Simulation summary

crystal; symmetry; case; method; remark; result; experimental value
gamma-calcium orthogermanate; -; temperature: 300; Boltzmann equation in PET-MAD, on a structure that the potential relaxed and DFT didn't; -; "MLIP-BTE ⟨κ_lat⟩ at 300 K 6.72 W m-1 K-1; lattice thermal conductivity along the most conductive direction at 300 K from the Boltzmann transport equation with a machine-learned potential 8.08 W m-1 K-1; lattice thermal conductivity along the least conductive direction at 300 K (BTE, machine-learned potential) 4.80 W m-1 K-1; lattice thermal conductivity anisotropy ratio κ_max/κ_min at 300 K (BTE, machine-learned potential) 1.68; MLIP-BTE average κ_lat at 300 K with no isotope scattering 6.80 W m-1 K-1; mean relative phonon linewidth at 300 K (BTE, machine-learning potential) 1.64 %"; Ca2GeO4 (cunyite, Pnma): thermal conductivity = 0.03 W/(cm K) (298 K, Cr4+-doped laser crystal)
Hf2Ge; I4/mcm; -; r2SCAN meta-GGA; -; bulk resistivity at room temperature 22.9 μΩ·cm; resistivity = 40 μΩ cm (polycrystal, 293 K, four-probe)
In2TeSe4; #87; -; HSE06 hybrid DFT; -; "computed direct band gap 2.21 eV; computed band gap including spin-orbit coupling 2.04 eV"; -
NbMgCsO4; #216; -; r2SCAN meta-GGA; -; "ρ 3.20 g/cc; ΔE vs. competing phases 52 meV per atom; cohesive energy E_c 5.63 eV/atom"; -
Cu2MgSi; #225; -; r2SCAN, with independent particles; -; "extinction coefficient k of the film at 365 nm 3.73; n_film(365 nm) 1.50"; -
Zn2SbI; #122; -; r2SCAN meta-GGA; -; bulk modulus B_0 32 GPa; -
DyZr3Ir2; Fd-3m; -; r2SCAN meta-GGA; 4f moments left out; net spin moment 0.00 Bohr magnetons per atom; -
Sc5SbTe5; #12; -; r2SCAN+rVV10; -; E_form -1.37 eV/atom; -
KP (potassium monophosphide); #19; -; HSE06 with spin-orbit coupling; -; "ΔE_valley (VBM, HSE06) 0.000 meV; relative weight of the Rashba component in the HSE06 conduction-band-edge spin texture 0.00 %; Rashba character of the spin texture around the valence band maximum in HSE06 0.00 %"; -
Zr3Cu4Si4; Immm; -; r2SCAN, from the elastic constants; -; "v_L (polycrystal) 6.56 km s⁻¹; v_t (polycrystal) 3.78 km s⁻¹; Θ_D (elastic) 505 K"; -
Sc4YLa3O12; #6; -; r2SCAN meta-GGA; -; volume 13.1 Å^3/atom; -
double perovskite strontium yttrium tantalate; -; -; r2SCAN meta-GGA; -; volume 14.1 Å^3/atom; volume = 14.04 Å³/atom (293 K, diffraction)
Ni3KS3; #176; -; r2SCAN+rVV10; -; "shear modulus of elasticity 19 GPa; Young's modulus of elasticity 48 GPa"; -
TaFeMnMgO6; #146; -; r2SCAN+U; -; net spin moment 0.00 Bohr magnetons per atom; -
Al2Sr2O5; #46; -; HSE06 hybrid DFT; -; "computed direct band gap 4.70 eV; computed band gap including spin-orbit coupling 4.70 eV; ρ 4.61 g/cc; ΔE vs. competing phases 68 meV per atom"; -
Sc3AsTe2; R-3m; spin-orbit: if heavy; the Boltzmann equation for a metal (r2SCAN, scaled by Ziman's formula, with PBEsol's spin-orbit correction); -; r2SCAN Ziman electron-phonon resistivity at 77 K, SOC-corrected where applicable 5.67 μΩ·cm; -
As2SeS2; P21/c; -; HSE06, on the structure from r2SCAN+rVV10, of the electrons alone, at long wavelengths; -; "HSE06 birefringence 0.561; refractive index n (HSE06) 2.783"; As2SeS2 (amorphous): refractive index = 2.55 (at 1550 nm)
SnY5Te4; #87; -; r2SCAN meta-GGA; -; bulk resistivity at room temperature 32.5 μΩ·cm; -
Zr2InSe4; #10; -; r2SCAN+rVV10; -; "ρ 5.22 g/cc; ΔE vs. competing phases 40 meV per atom; cohesive energy E_c 4.94 eV/atom; total density of states (TDOS) at E_F 0.36 per eV per atom"; -
MnCoP; Pnma; (100) surface; r2SCAN meta-GGA; -; work function φ 3.62 eV; -
Sc3Mo4; I4/mmm; -; r2SCAN, with independent particles; -; "extinction coefficient k of the film at 365 nm 3.18; n_film(365 nm) 3.02"; -
CsGdCoO3; Cmcm; -; r2SCAN+U; the magnetic order is undecided; "largest local moment 6.85 μ_B; μ_0M 0.42 T; energy change from FM to the most stable non-FM ordering -28 meV per magnetic atom"; -
AgAlSeS; Cc; -; r2SCAN's bands fitted to HSE06's (with spin-orbit coupling); -; HSE06+SOC band gap of the bands used 2.70 eV; -
Te2SeO7; Pmn21; -; r2SCAN+rVV10; -; "ρ 4.92 g/cc; ΔE vs. competing phases 37 meV per atom; cohesive energy E_c 3.70 eV/atom"; density = 4.82 g/cm³ (directly measured density, not X-ray)